Computed values

Calculations on Ba₃Y₂O₆ (space group I4/mmm) with DFT (r2SCAN) yield a density of 5.54 g/cm³, an energy above competing phases of 48 meV/atom and a cohesive energy of 6.09 eV/atom. Calculations on a (001) slab of Rb₂In₂Sb₂I (space group I4/mmm) with DFT-PBEsol yield a surface energy of 0.2 J/m2. With r²SCAN+U, we obtain for Ba2Sr4PbFe4O10Cl6 (space group P4/mmm) a volume of 18 Å³/atom. Calculations on Lu₂IBr₅ (space group Fdd2) with DFT (r2SCAN) yield a volume of 36 Å³/atom. With DFT-PBEsol, we obtain for WGeSi (space group P4/nmm) a formation energy of -0.2 eV/atom. Calculations on Ga₄As₃N (space group P4̄3m) with DFT (r2SCAN) yield a volume of 19 Å³/atom. With DFT (r2SCAN), we obtain for TiTa4Fe6Sb5 (space group I-4) a bulk modulus of 178 GPa. Calculations on r-BN (space group R3m) with optB86b-vdW yield a volume of 9 Å³/atom. Experimentally, BN (F-43m) has a volume of 5.91 Å³/atom (diffraction). Calculations on CaH₂ (space group Fm3̄m) with HSE06+D3 yield a calculated least direct gap of 4.16 eV and a density of 1.84 g/cm³. Measurements on CaH2 (Pnma) find a density of 1.902 g/cm³ (298 K). With G0W0 with spin-orbit coupling, we obtain for MgZn₂O₃ (space group R3m) a calculated band gap of 3.6 eV. In experiments on MgZn2O3 (alloy, P63mc), the band gap is 3.99 eV (film, optical transmission). With DFT (r2SCAN), we obtain for Ra2SiO4 (space group P-3m1) a calculated least direct gap of 3.94 eV. Calculations on Cu2BeSnSe4 (space group I-4) with hybrid DFT (HSE06) yield a calculated band gap of 1.2 eV. With DFT (r2SCAN), we obtain for a (001) slab of KBa₃Zr₂Nb₂O₁₂ (space group P4̄m2) a surface energy of 1.1 J/m2. Calculations on MgGa₂GeN₄ (space group I4̄2m) (temperature: 300) with Boltzmann equation in r²SCAN+rVV10 yield a mean lattice thermal conductivity at 300 K by the Boltzmann equation in r2SCAN of 94.09 W/(m K), a lattice thermal conductivity in r2SCAN with dispersion forces at 300 K in the worst direction of 93.6 W/(m K), a ratio of the best direction's lattice thermal conductivity to the worst's at 300 K by the Boltzmann equation in r2SCAN of 1.01, a mean width of the phonons, as a share of their frequency, at 300 K by the Boltzmann equation in r2SCAN of 0.40 % and a share of the lattice thermal conductivity that is tunnelling between modes at 300 K by the Boltzmann equation in r2SCAN of 0.11 %. Calculations on BiGaSe₂ (space group R3̄m) with G₀W₀@r²SCAN yield a lifetime of electrons at 2 eV by G0W0 of 11.7 fs, an inelastic mean free path of electrons at 2 eV by G0W0 of 7.7 nm, an inelastic mean free path of electrons at 5 eV by G0W0 of 2.9 nm, a lifetime of holes at 2 eV by G0W0 of 10.8 fs and an inelastic mean free path of holes at 2 eV by G0W0 of 7.4 nm. Calculations on CsMg₃GeSb (space group P4/nmm) with hybrid DFT (HSE06) yield a calculated band gap of 1.0 eV. Calculations on ZnWN₂ (space group P6₃/mmc) with AMSET without the carriers' screening of phonons (r²SCAN's bands fitted to HSE06's, with spin-orbit coupling) yield a mobility of holes at 600 K by AMSET of 20 cm²/(V s), a peak power factor with holes at 600 K by AMSET of 7.5 μW/(cm K²), a Seebeck coefficient with 10¹⁹ holes per cm³ at 600 K by AMSET of 317 μV/K, a peak figure of merit with holes at 600 K for an assumed lattice of 0.29, a mobility of holes at 600 K by AMSET along the second-best axis of 21 cm²/(V s) and a rate at which polar phonons scatter holes in the pure crystal at 600 K of 145.5 per ps. Calculations on type-VIII clathrate Sn (ISPIN = 1) with r²SCAN+rVV10 yield a density of 5.16 g/cm³ and a cohesive energy of 3.37 eV/atom. When Sn (I41/amd) is measured, the cohesive energy is 301.2 kJ/mol (sublimation enthalpy at 298 K). When Sn (β (white), I41/amd) is measured, the density is 7.29 g/cm³ (293 K). With hybrid DFT (HSE06), we obtain for Li₂In₃Si₂Sb (space group Imm2) a calculated least direct gap of 0.87 eV. Calculations on ScWB₄ (space group Pbam) with DFT (r2SCAN) yield a density of 7.61 g/cm³ and a cohesive energy of 6.74 eV/atom. Calculations on Cu₄AlSi (space group Amm2) with DFT (r2SCAN) yield a bulk modulus of 151 GPa. With DFT (r2SCAN), we obtain for Cs₈RbAuO (space group Cmcm) a volume of 79 Å³/atom. With DFT (r2SCAN), we obtain for PbPt₂O₆ (space group Pbcn) a volume of 12 Å³/atom. Calculations on HfB2O5 (space group P1) (temperature: 300) with hybrid DFT (HSE06) yield a lattice thermal conductivity in its best direction at 300 K by the Boltzmann equation in HSE06 of 23.80 W/(m K), a mean lattice thermal conductivity with one isotope of each element at 300 K by the Boltzmann equation in HSE06 of 21.16 W/(m K), a share of the heat-carrying phonons' scattering that is by four-phonon collisions at 300 K by the Boltzmann equation in HSE06 of 3.6 %, a free path beyond which half of the heat is carried at 300 K by the Boltzmann equation in HSE06 of 111.5 nm, a lattice thermal conductivity along a at 300 K by the Boltzmann equation in HSE06 of 19.99 W/(m K) and a lattice thermal conductivity along b at 300 K by the Boltzmann equation in HSE06 of 21.64 W/(m K).